Simulation summary

LaSb3Se6 (Pmc21, #26)
functional: r²SCAN+D4
net magnetic moment: 0.00 μB/atom

Lu2Pt2Al (Immm)
functional: r2SCAN
density: 12.90 g/cm³
energy above competing phases: 66 meV/atom
cohesive energy: 5.96 eV/atom
states at Fermi level: 0.50 per eV per atom

Sr2MnTcO6 (P4/mmm)
functional: r²SCAN+U
volume: 11.8 Å³/atom

Zr3Ga2 (P4/mbm)
functional: PBE
bulk modulus: 113 GPa

BaPt2Zn3 (P6/mmm, #191)
functional: r2SCAN
formation energy: -0.60 eV/atom

CaIn2P2 (P63/mmc)
functional: r2SCAN
net magnetic moment: 0.00 μB/atom

K2Si2S5 (R3, #146)
functional: r²SCAN+rVV10
formation energy: -1.11 eV/atom

Li8Tc6O25 (P1, #1)
functional: r2SCAN
density: 3.58 g/cm³
energy above competing phases: 29 meV/atom
cohesive energy: 4.90 eV/atom

Li4ZrTiO6 (C2)
functional: r2SCAN
calculated least direct gap: 3.44 eV

Sr2VReO6 (Fm-3m, #225)
functional: r2SCAN
density: 7.04 g/cm³
energy above competing phases: 51 meV/atom
cohesive energy: 5.98 eV/atom
states at Fermi level: 0.24 per eV per atom

NaAuO2 (C2/m)
functional: r²SCAN+rVV10
bulk modulus: 77 GPa

Hg7Ga11Ge7P25 (P1), gap: HSE06, wavelength: 827, thickness: 500
functional: r²SCAN with independent particles and HSE06's gap
spread of the onset of absorption between polarisations: 0.25 eV
absorption coefficient at 827 nm: 0.45 per μm
limiting solar efficiency of a film 500 nm thick: 26.5 %
electronic permittivity by independent particles: 10.89

Tm6InPb (Fm-3m)
functional: r2SCAN
density: 10.16 g/cm³
states at Fermi level: 0.79 per eV per atom

Lu2TaW2Si4 (P21/c, #14)
functional: PBE
formation energy: -0.62 eV/atom

Ba5Sb3 (I4/mcm)
functional: r2SCAN
net magnetic moment: 0.18 μB/atom

Ba2NiIrO6 (Fm-3m, #225)
functional: r²SCAN+U
magnetisation: 0.00 T

TlAcO3 (Pnma, #62)
functional: r2SCAN
formation energy: -2.22 eV/atom

Yb2SiO4 (Fddd, #70)
functional: r2SCAN
bulk modulus: 115 GPa

TiTaV2C4 (I4/mmm, #139)
functional: r2SCAN
volume: 9.8 Å³/atom

Ti3Ta4Ru7 (R-3m, #166)
functional: PBE
shear modulus: 44.9 GPa
Young's modulus: 127 GPa

dolomite (CaMg(CO3)2)
functional: PBE
density: 2.77 g/cm³
energy above competing phases: -4 meV/atom
cohesive energy: 5.94 eV/atom
experimental value: density 2.872 g/cm³

CaGa4N4 (R-3m, #166)
functional: r2SCAN
volume: 12.4 Å³/atom

Ta2Os (I4/mmm)
functional: r2SCAN
net magnetic moment: 0.00 μB/atom

RhTe2 (Pa-3, #205)
functional: PBEsol
volume: 22.1 Å³/atom
experimental value: volume 22.27 Å³/atom (diffraction)

Gd7P3Se6 (P-31m, #162)
functional: PBE
density: 6.25 g/cm³
energy above competing phases: 11 meV/atom
cohesive energy: 5.03 eV/atom

LaYNb2O8 (I-4, #82)
functional: r2SCAN
formation energy: -3.43 eV/atom

Cs2P3 (Fmmm)
functional: r²SCAN+rVV10
calculated band gap: 1.02 eV

Cu2Te (P21/c, #14)
functional: r2SCAN
net magnetic moment: 0.00 μB/atom

LiAlO2 (Cmc21, #36), no spin
functional: r²SCAN+U
volume: 8.2 Å³/atom
experimental value: LiAlO2 (P41212): volume 10.52 Å³/atom (diffraction)

Fr7Ni2Cl11 (C2/m, #12)
functional: r²SCAN+U
formation energy: -1.82 eV/atom

CoMn2Cr2O8 (Imm2)
functional: r2SCAN
density: 4.81 g/cm³
energy above competing phases: 31 meV/atom
cohesive energy: 5.19 eV/atom

LaMg2TaO6 (P21)
functional: r2SCAN
net magnetic moment: 0.00 μB/atom